DFT results

| crystal | symmetry | case | method | result | lab value |
|---|---|---|---|---|---|
| ZrSiC2 | P63mc | - | PBE0 | computed direct band gap 2.254 eV | - |
| Sn2GeC | P-4m2 | - | DFT (PBEsol) | density of states N(E) averaged over approximately EF ± 0.2 eV 0.174 states/eV per atom; ⟨vF⟩ 3.695 10⁵ m/s; isotropic shear modulus μ (Hill approximation) 39.13 GPa; Young's modulus (Voigt–Reuss–Hill average) 100.7 GPa; elastic stiffness c11 126.3 GPa; elastic stiffness c12 52.53 GPa | - |
| rhombohedral BiFeO3 | R3c | -0.5% biaxial strain in the (0001) plane | DFT (PBE) | cell volume per atom 12.7 Å3/atom | unstrained BiFeO3 (R3c): volume 12.40 Å³/atom (10 K, diffraction) |
| Pb2ZrHfO6 | R3m | +1.6% uniaxial strain along [0001], other dimensions held | PET-OMAD-S (machine-learned potential) | elastic strain energy 2.109 meV/atom; uniaxial stress (+ tensile, − compressive) 2.912 GPa | - |